| Formula | Symmetry | Case | Functional | Remark | Result | experiment |
|---|---|---|---|---|---|---|
| ScGaTiO5 | P2_12_12_1 | NM calculation | r2SCAN+U | - | mean atomic volume 11.2 Å^3/atom | - |
| Fe4CoAl4Ge | P4/m | - | r²SCAN | - | mean atomic volume 12.2 Å^3/atom | - |
| CuPtS2 | P4_2/m | - | r2SCAN+rVV10 | the magnetic order is undecided | maximum on-site magnetic moment 0.20 μB; spontaneous magnetization 0.00 T; abs((N_↑ − N_↓)/(N_↑ + N_↓)) at EF 0.00 %; energy by which FM order is favored over the best competing order -1 meV per magnetic atom | - |
| NaScTe2 | P-3m1 | - | r²SCAN | - | energy change ΔE on separating out solid tellurium 2.55 eV per Te atom | - |
| Ge3C3Sb2 | P3m1 | - | r2SCAN+rVV10 | - | mass density 6.34 g/cc; decomposition energy (negative if stable) 603 meV per atom; cohesive energy 4.51 eV atom⁻¹; density of states at the Fermi level 0.17 per eV per atom | - |
| rock-salt LaSb | - | - | r2SCAN+rVV10 | - | bulk modulus 57 GPa | bulk modulus 71.5 GPa (powder, high-pressure X-ray diffraction) |
| GaSe | Pmn21 | - | vdW-DF-cx | - | mass density 5.09 g/cc; decomposition energy (negative if stable) 56 meV per atom | GaSe (phase not stated): density 5.03 g/cm³ (298 K) |
| SrCaFeRuO6 | P2_1 | - | r²SCAN | - | mean atomic volume 11.6 Å^3/atom | - |
| MgBO2F | Pca2_1 | - | r²SCAN | - | mass density 2.87 g/cc; decomposition energy (negative if stable) 111 meV per atom; cohesive energy 5.85 eV atom⁻¹ | - |
| Fe3H | P4/nmm | - | r²SCAN | - | ΔEf 0.03 eV atom⁻¹ | - |
| BaFe6As4O20 | Pm | - | r2SCAN+U | - | net magnetic moment μ 0.00 μB per atom | - |
| Fe5Co4Ge | R-3m | double counting: fixed, bands: pbesol, kelvin: 600 | PBEsol+DMFT at 600 K with a fixed double counting, paramagnetic | - | DMFT-calculated electronic gap of the paramagnet 0.0 eV; largest screened local moment along one axis from paramagnetic DMFT 2.47 μB; maximum root-mean-square z component of the instantaneous local moment in DMFT 2.70 μB | - |
| Ti2RuO6 | P2_1/c | - | r2SCAN+U | - | maximum on-site magnetic moment 0.98 μB; spontaneous magnetization 0.00 T; energy by which FM order is favored over the best competing order -170.8 meV per magnetic atom | - |
| C15b Laves phase MgCu4Sn | - | - | r²SCAN | - | bulk modulus 116 GPa | - |
| BiTe2 | P-1 | NM calculation | r2SCAN+rVV10 | - | mass density 7.41 g/cc; cohesive energy 2.71 eV atom⁻¹ | - |
| VMo | Pm-3m | - | r²SCAN | - | bulk modulus 239 GPa | - |